Computed values

## BaSrZr2O6 (No. 65)
DFT (r2SCAN) results
enthalpy of formation: -3.6 eV atom⁻¹

## WReS4 (No. 187), at 2 GPa
r2SCAN+rVV10 results
density of states within about 0.2 eV of the Fermi energy: 0.561 states/eV per atom

## full-Heusler MnFe2Si
DFT-LDA results
density of states within about 0.2 eV of the Fermi energy: 0.961 states/eV per atom
⟨vF⟩: 1.401 10⁵ m/s
spin polarization around the Fermi energy: 97.95 %
maximum site-projected spin moment: 2.680 Bohr magnetons

## Ni2InSb (No. 4)
DFT (PBEsol) results
density of states within about 0.2 eV of the Fermi energy: 0.480 states/eV per atom

## LiCu3V2F12 (Cmmm)
PBE+U results
cell parameter a: 6.617 Å
length of lattice vector b: 7.268 Å
lattice parameter c: 9.350 Å

## KYHf2O6 (No. 123)
SevenNet-0 (machine-learned potential) results
atomic volume: 14 Å³ per atom

## Au2P3 (No. 12)
DFT (r2SCAN) results
cell parameter a: 5.887 Å
length of lattice vector b: 14.44 Å
lattice parameter c: 4.730 Å
ρ_calc: 8.440 g cm⁻³
average distance from each atom to its closest neighbor: 2.262 Å
cell angle beta (conventional cell): 107.6 °
experiment: a = 5.863, b = 14.439, c = 4.674 Å (X-ray diffraction, on the paper's own axes)

## SbGaAs2 (No. 160)
DFT (PBEsol) results
enthalpy of formation: 0.1 eV atom⁻¹

## LaY2LuO6 (No. 156)
DFT (PBEsol) results
atomic volume: 14 Å³ per atom

## TiW2NbC4 (No. 25)
MACE-MPA-0 (machine-learned potential) results
remark: without LO-TO splitting
highest optical phonon frequency at Γ: 609 cm⁻¹

## Gd2Ru2O7 (I41/amd)
PBE+U results
cell parameter a: 7.283 Å
lattice parameter c: 10.32 Å

## PdIr (No. 164)
DFT (PBE) results
density of states within about 0.2 eV of the Fermi energy: 1.566 states/eV per atom

## MgCd3Zn4O8 (No. 156), -0.5% uniaxial strain along [0001]
MACE-MPA-0 (machine-learned potential) results
atomic volume: 14 Å³ per atom

## Ga2TeSe (No. 166), -1% biaxial strain in the (11-20) plane
DFT (PBEsol) results
atomic volume: 22 Å³ per atom

## Zn4CBr4 (No. 139)
PET-OMat-S (machine-learned potential) results
minimum optical phonon frequency ω_min at the Γ point (imaginary modes negative): -111.0 cm⁻¹

## CdZn3S4 (P-43m)
MACE-MPA-0+D3(BJ) (machine-learned potential) results
bulk modulus B: 73 GPa

## Si (Ia-3), +1.5% biaxial strain in the (001) plane
DFT-LDA results
minimum optical phonon frequency ω_min at the Γ point (imaginary modes negative): 161.2 cm⁻¹

## BiPd (No. 36), +0.5% uniaxial strain along [100]
LAK results
density of states within about 0.4 eV of the Fermi energy: 0.443 states/eV per atom

## W3TaS5Se3 (P3m1)
rev-vdW-DF2 results
atomic volume: 19 Å³ per atom

## TiHf2VO8 (Pmmm)
DFT (r2SCAN) results
magnetization M: 0.1 μ_B/atom

## Zr2S3Se, sheet, +1.6% biaxial strain in its plane
DFT (r2SCAN) results
ionization potential: 7.0 eV

## WNb2 (No. 164)
DFT-LDA results
atomic volume: 16 Å³ per atom

## CdGe2SnO5 (No. 156)
rev-vdW-DF2 results
density of states within about 0.2 eV of the Fermi energy: 0.091 states/eV per atom

## Sn2PbSi5 (No. 111)
DFT (r2SCAN) results
enthalpy of formation: 0.2 eV atom⁻¹

## CsCl-type CsBr (Pm-3m), -1.2% biaxial strain in the (110) plane
DFT-LDA results
energy relative to the unstrained structure: 1.483 meV/atom
mean biaxial stress (tension positive): -0.572 GPa

## LiAg2Ge (No. 225)
DFT (r2SCAN) results
atomic volume: 16 Å³ per atom
experiment: volume 15.82 Å³/atom (diffraction)

## In4As3P (No. 215)
PW91 results
atomic volume: 29 Å³ per atom

## Ti2V2Si3Ge (No. 6), +1.2% uniaxial strain along [100]
DFT (r2SCAN) results
longest Ti–X distance (X = first-shell neighbor): 2.814 Å
mean transverse strain ε_trans: -0.301 %

## Sn5HfCr4O15 (Cm)
DFT (r2SCAN) results
theoretical band gap on the k-point mesh, which may exceed the true gap (0 if below 0.1 eV): 0.00 eV

## HfVN2 (No. 187), -1.2% biaxial strain in the (0001) plane
PET-OMat-S (machine-learned potential) results
minimum optical phonon frequency ω_min at the Γ point (imaginary modes negative): 171.8 cm⁻¹

## In2BNAs2 (No. 156)
PET-MAD-S 1.6 (machine-learned potential) results
enthalpy of formation: 0.0 eV atom⁻¹

## Al2AsSb (No. 115)
DFT-LDA results
remark: doubtful
me*: 0.39 m_0